Crystal & Space group & System & Method & Remark & Result & experiment \\
\hline
L10 CoPt & - & - & MACE-MPA-0 (machine-learned potential) & - & enthalpy of formation -0.09 eV/atom & - \\
HfZrCl8 & P2 & +1.5% biaxial strain in the (001) plane, other dimensions held & PBE+D3(BJ) & - & theoretical band gap 3.63 eV & - \\
Ti2CoCu & P4/mmm & +6.75% shear strain between [100] and [001] & WC & doubtful & magnetic moment 0.08 μB per atom & - \\
spinel FeCo$_2$O$_4$ & - & - & PET-OMat-S (machine-learned potential) & - & Voigt–Reuss–Hill shear modulus 70.80 GPa; Young's modulus E in the Hill approximation 190.2 GPa; elastic constant C$_{11}$ 258.9 GPa; elastic constant C$_{12}$ 173.7 GPa; elastic constant C$_{44}$ 99.52 GPa; Poisson's ratio ν$_H$ in the Hill approximation 0.343 & - \\
Li$_2$SrSnS$_4$ & No. 121 & P = 3 GPa & GW (G0W0 from PBEsol) & - & theoretical smallest valence-to-conduction band gap at the same k-point 3.927 eV & Li2SrSnS4 (tetragonal, I-42m) at ambient pressure: band gap = 3.1 eV \\
ordered AlP$_{0.5}$As$_{0.25}$Sb$_{0.25}$ & No. 8 & - & HSEsol & - & theoretical band gap 1.38 eV & - \\
cubic perovskite KNiF$_3$ & - & -0.8% isotropic strain within the (001) plane & CHGNet 0.3.0+D3(BJ) (machine-learned potential) & without LO-TO splitting & maximum zone-center phonon frequency (no LO-TO splitting) 349 cm^-1 & unstrained KNiF3 (cubic perovskite, Pm-3m): highest zone-centre phonon = 446 cm⁻¹ (infrared-active stretching mode, infrared spectroscopy) \\
PtGe$_4$Se$_2$Te$_3$ & No. 8 & - & PW91 & doubtful: it includes the strain energy of another functional's geometry & enthalpy of formation -0.09 eV/atom & - \\
WSeTe & - & nanosheet & LDA & - & electron affinity 3.67 eV & - \\
K3Sb2Cl9 & P321 & - & PBEsol & - & hole eff. mass (directional harmonic avg.) 0.786 m₀ & - \\
ordered Ge$_{0.25}$Si$_{0.75}$O$_2$ & No. 5 & - & revPBE & - & theoretical band gap 5.02 eV & - \\
Au$_3$In$_4$Sn$_2$ & No. 164 & 33% unlike-species pairs, P$\bar{3}$m1 ordering & r2SCAN & - & enthalpy of formation -0.23 eV/atom & - \\
B2 RuSc & No. 221 & - & PBEsol & - & enthalpy of formation -0.49 eV/atom & formation enthalpy = -89 kJ/mol (give or take 0.023, by direct synthesis calorimetry) \\
SrC2N2O2 & C2/c & - & SevenNet-l3i5 (machine-learned potential) & - & Voigt–Reuss–Hill shear modulus 14.95 GPa; Young's modulus E in the Hill approximation 38.57 GPa; Poisson's ratio ν$_H$ in the Hill approximation 0.290; longitudinal sound velocity v$_l$ (polycrystalline) 4.374 km/s; transverse wave speed c$_T$ in a polycrystalline solid 2.378 km/s; Debye temperature (elastic) 317.4 K & - \\
HfWCSi & No. 160 & - & PBE & - & density of states within about 0.2 eV of the Fermi energy 0.392 states/eV per atom; Fermi velocity averaged over the Fermi surface 3.894 10⁵ m/s & - \\
LaYAl$_2$O$_6$ & No. 155 & -1% isotropic strain within the (0001) plane & PBE & without LO-TO splitting & maximum zone-center phonon frequency (no LO-TO splitting) 748 cm^-1 & - \\